{"formula": "delafossite AgAlO₂", "sg": "No. 166", "case": "cobalt replacing aluminum, 1 in 16", "xc": "DFT-HSE06", "computed widest gap near the Fermi level [eV]": 2.793, "computed gap between filled and empty levels [eV]": 2.793, "experiment": "undoped AgAlO2 (3-layer polytype, R-3m): band gap = 3.2 eV (powder, diffuse reflectance)"}
{"formula": "Ni5Cu", "sg": "P4/mmm", "case": "(101) surface, 9.6 Å film", "xc": "DFT-HSE06", "density of states within about 0.2 eV of the Fermi level [states/eV per atom]": 0.321, "spin polarisation near the Fermi level [%]": -23.71, "largest spin moment on one atom [μB]": 1.084}
{"formula": "YInAlN₃", "sg": "No. 4", "case": "calcium replacing yttrium, 1 in 6", "xc": "r2SCAN+rVV10", "net spin moment of the cell [μB]": 1, "largest spin moment on one atom [μB]": 0.372}
{"formula": "V₈Au₂AlSiB₄", "sg": "No. 44", "xc": "DFT-r2SCAN", "energy of formation [eV/atom]": -0.34}
{"formula": "double perovskite Cs₂AgAuCl₆", "sg": "No. 139", "case": "fluorine replacing chlorine (next to 1 Ag), 1 in 24", "xc": "SevenNet-0 (machine-learned potential)", "substitution energy [eV]": -0.94}
{"formula": "(100)-oriented ordered SrS₀.₈Se₀.₂ surface", "sg": "No. 12", "case": "12.3 Å film", "xc": "r2SCAN+D3(BJ)-ATM", "computed smallest direct gap [eV]": 1.187}
{"formula": "(110)-oriented ThNiSi surface", "sg": "No. 109", "case": "10.0 Å film", "xc": "SevenNet-0 (machine-learned potential)", "surface energy [J/m2]": 1.22}
{"formula": "AlGa3S6", "sg": "Cm", "xc": "DFT-r2SCAN", "energy of formation [eV/atom]": -0.91}
{"formula": "Sb2STe2", "sg": "P2/m", "xc": "vdW-DF3-opt2", "energy of formation [eV/atom]": -0.16}
{"formula": "ScRhNiZn", "sg": "No. 216", "case": "neutral rhodium-on-scandium antisite, 32-atom cell, from the pure elements", "xc": "DFT-PBEsol", "defect formation energy [eV]": 2.10}
{"formula": "ordered In₀.₈Ga₀.₂As₀.₆Sb₀.₄", "sg": "No. 160", "xc": "DFT-PBEsol", "energy of formation [eV/atom]": -0.11}
{"formula": "LiBaBi", "sg": "P63/mmc", "case": "(11-20) surface, 12.4 Å film", "xc": "revTPSS", "electron affinity [eV]": 2.83}
{"formula": "(11-20)-oriented Ti₆Ta₂Mo surface", "sg": "No. 147", "case": "3.9 Å film", "xc": "r2SCAN+SOC", "work function [eV]": 4.01}
{"formula": "ordered Hf₀.₄Zr₀.₄Ti₀.₂Se₂", "sg": "No. 156", "xc": "HSE06+D3(BJ)", "computed widest gap near the Fermi level [eV]": 0.742, "computed gap between filled and empty levels [eV]": 0.742}
{"formula": "Mn2AgAl3", "sg": "P4/mmm", "case": "(101) surface, 10.7 Å film", "xc": "DFT-r2SCAN", "density of states within about 0.2 eV of the Fermi level [states/eV per atom]": 0.435, "spin polarisation near the Fermi level [%]": -15.54, "largest spin moment on one atom [μB]": 3.975}
{"formula": "Sc₂TiNbGe₂", "sg": "No. 115", "xc": "MACE-MPA-0 (machine-learned potential)", "volume [Å³/atom]": 18.5}